Computed values

compound, space group, system, method, remark, ε(0), observed
Ga3AlP2As2, Pmm2, at 1 GPa, r2SCAN+D3(BJ), -, 11.4, -
MgZn4SSe4, R3m, at 3 GPa, r²SCAN, -, 8.4, -
Ir2SbAsSe2, P2_1, -, N12, -, 23.2, -
argutite (GeO2), -, +4.5% shear strain between [001] and [110], SOGGA11, -, 14.8, "unstrained GeO2 (P42/mnm): static permittivity = 14.5 (single crystal, in the basal plane, infrared reflectance)"
BeCdSe2, Cm, at 1 GPa, GGA-PBEsol, -, 9.9, -
Zr2Pt2GaSb, I-42d, -, r²SCAN, doubtful, 20.2, -
LuScAs2O8, I-4, -, GGA-PBEsol, -, 15.4, -
BaAl2O4, Ama2, +2% biaxial strain in the (001) plane, GGA-PBEsol, -, 13.7, -